First-principles data

| Crystal | Symmetry | Case | Functional | Remark | V/N [Å3/atom] | experiment |
|---|---|---|---|---|---|---|
| YAlO$_3$ | #167 | under biaxial strain of +1.5% in the (0001) plane | PET-OMat-S (machine-learned potential) | - | 10.6 | unstrained YAlO3 (P63/mmc): volume 12.34 Å³/atom (diffraction) |
| ordered WS$_{0.5}$Se$_{1.5}$ | #31 | under biaxial strain of -1.5% in the (001) plane | PBE+D3(BJ) | - | 18.8 | - |
| PdAu | R-3m | +0.75% biaxial strain in the (10-10) plane | EAM (force field) | - | 15.9 | - |
| WNb$_2$C$_3$ | #164 | 2.5 GPa | CHGNet 0.3.0 (machine-learned potential) | - | 11.0 | - |
| ordered W$_{0.25}$Mo$_{0.75}$N | #187 | under biaxial strain of -1.5% in the (0001) plane | MACE-MPA-0 (machine-learned potential) | - | 9.7 | - |
| Si$_3$C | #156 | 6 GPa | MEAM (force field) | doubtful: it relaxed to a cell whose proportions differ from the given one's by over 8% | 14.4 | - |
| HfSnZr$_2$O$_6$Se$_2$ | #42 | - | DFT (r2SCAN) | - | 15.7 | - |
| ordered In$_{0.25}$Al$_{0.5}$Ga$_{0.25}$P$_{0.25}$As$_{0.75}$ | #6 | under biaxial strain of +1.5% in the (001) plane | DFT (PBEsol) | - | 23.8 | - |
| ordered InAl$_{0.5}$Ga$_{0.5}$O$_3$ | #8 | under biaxial strain of +3% in the (100) plane | PET-OMat-S (machine-learned potential) | - | 12.6 | - |
| cubic CsGeI$_3$ | #221 | - | DFT (r2SCAN) | - | 41.7 | CsGeI3 (R3m): volume 42.79 Å³/atom (293 K, diffraction) |
| NiCu | #187 | - | MACE-MPA-0 (machine-learned potential) | - | 11.4 | - |
| Si3Sn | P-4m2 | -1.6% biaxial strain in the (001) plane | DFT (r2SCAN) | - | 23.0 | - |
| Mg2AsBr | R-3m | - | DFT (LDA) | - | 22.2 | - |
| InBAsSb | #160 | - | rev-vdW-DF2 | - | 21.6 | - |
| AuCrSe$_2$ | #164 | - | DFT (PBE) | - | 20.0 | - |
| SnSi$_2$O$_6$ | #5 | - | SevenNet-0+D3(BJ) (machine-learned potential) | - | 14.1 | - |
| HfNi$_3$Si$_2$Ge$_2$ | #6 | 3 GPa | MACE-MPA-0 (machine-learned potential) | - | 14.4 | - |
| ZrNCl | #166 | - | r2SCAN+D3(BJ) | - | 17.2 | volume 17.29 Å³/atom (diffraction) |
| InGaAlSb$_3$ | #156 | - | PET-MAD-S 1.6 (machine-learned potential) | - | 31.1 | - |
| ordered Na$_{0.5}$Li$_{0.5}$S | #194 | under biaxial strain of +2.25% in the (0001) plane | DFT (PBE) | - | 20.6 | - |
| C40 NbSi$_2$ | - | - | MACE-MPA-0 (machine-learned potential) | - | 14.7 | volume 14.60 Å³/atom (diffraction) |
| AgAuI$_2$ | #156 | - | PET-OMAD-S (machine-learned potential) | - | 33.0 | - |
| CuCd$_4$P$_3$ | #187 | 1 GPa | DFT (PBEsol) | - | 19.2 | - |
| La$_2$Zr$_2$O$_7$ pyrochlore | - | +1% uniaxial strain parallel to [111] | DFT (PBEsol) | - | 14.1 | unstrained La2Zr2O7 (Fd-3m): volume 14.26 Å³/atom (diffraction) |